Simulation summary

cubic Ba2BiTaO6 in Fm-3m by MVS → computed smallest direct gap 2.909 eV; vs measured: Ba2BiTaO6 (R-3): band gap 3.2 eV (film, 40 nm, optical absorption)
CuGa2PS2 in #119 by LDA → energy of formation -0.62 eV/atom
C23H6F10O2S2 in #2, under 1 GPa by optB86b-vdW → computed smallest direct gap 1.249 eV
Cr4Sn in #87 by HSEsol+SOC → density of states within about 0.2 eV of the Fermi level 0.326 states/eV per atom
PbTl2Se2O8 in #166 by SevenNet-0 (machine-learned potential) → lowest optical phonon at the zone centre (negative if imaginary) -29.40 cm⁻¹
AuCN in #160 by HSE06+D3 → mean electron mass 0.49 m_e
WMoSi4C6 in #156 by vdW-DF2 → density of states within about 0.4 eV of the Fermi level 0.326 states/eV per atom
C14H22CuN4 in #2, under 0.5 GPa by M06-SX → net moment 0.02 μB/atom